Simulation summary

At the PBE+D3(BJ) level, tetradymite-type Sb2SeTe2 (biaxially strained by +3% in the (0001) plane) (remark: without LO-TO splitting) shows a highest-frequency Γ mode without LO–TO splitting of 169 1/cm. In the lab, unstrained Sb2SeTe2 (rhombohedral tetradymite-type, R-3m) shows a highest zone-centre phonon of 168 cm⁻¹ (300 K, polarised micro-Raman).
At the GGA-PBEsol level, InAlPSb [P3m1] (remark: without LO-TO splitting) shows a highest-frequency Γ mode without LO–TO splitting of 402 1/cm.
According to Tersoff (force field), ideal β-cristobalite SiO2 (+1% biaxial (111) strain at constant perpendicular cell length) (remark: without LO-TO splitting) has a highest-frequency Γ mode without LO–TO splitting of 1207 1/cm. As measured, unstrained SiO2 (P42/mnm) has a highest zone-centre phonon of 966.2 cm⁻¹ (Raman).
According to r²SCAN, LiZnPS4 [I-4] (at a pressure of 2 GPa) (remark: without LO-TO splitting) has a highest-frequency Γ mode without LO–TO splitting of 561 1/cm.